Crystal & Symmetry & Case & Theory & Atomic volume [A^3/atom] & experiment \\
\hline
Sn3Ge3Si2 & Pmm2, No. 25 & - & DFT (PBEsol) & 26.3 & - \\
C15 TaCr2 & - & uniaxial strain ∥ [111]: -1% & DFT (PBEsol) & 13.4 & unstrained TaCr2 (P63/mmc): volume 14.11 Å³/atom (diffraction) \\
Al5Si & Cmmm, No. 65 & - & SG4 & 15.7 & - \\
Au2ZnGeTe4 & I-42m, No. 121 & - & DFT (PBEsol) & 29.5 & - \\
Zn5S2SeTe2 & Cm, No. 8 & biaxially strained by -1% in the (001) plane & HSE06 hybrid DFT & 23.7 & - \\
GaO & Imm2, No. 44 & uniaxial strain ∥ [010]: -0.5% & LAK & 15.9 & - \\
In3AlPAs3 & Pmm2, No. 25 & pressure: 4 GPa & HSE06 hybrid DFT & 24.9 & - \\
In4Se3S & R3m, No. 160 & pressure: 1.5 GPa & rVV10 & 28.4 & - \\
Ga4Te3Se3 & P1, No. 1 & pressure: 8 GPa & HISS & 24.1 & - \\
TiNb4 & R-3m, No. 166 & - & r2SCAN meta-GGA & 17.8 & - \\
In4Sb3Se & I-42m, No. 121 & - & SevenNet-0 (machine-learned potential) & 36.2 & - \\
Li2InGaS4 & I-4, No. 82 & - & HSE06 hybrid DFT & 21.4 & - \\
RbLiWO4 & I-4, No. 82 & - & HSE06 hybrid DFT & 19.2 & - \\
Ba3V2O8 & R-3m, No. 166 & uniaxial strain ∥ [1-100]: +0.75% & r2SCAN meta-GGA & 15.9 & unstrained Ba3V2O8 (R-3m): volume 15.88 Å³/atom (diffraction) \\
In4GaAsSb4 & R3m, No. 160 & pressure: 4.5 GPa & DFT (PBEsol) & 29.6 & - \\
LiK2BiI6 & R3, No. 146 & - & DFT (PBEsol) & 40.0 & - \\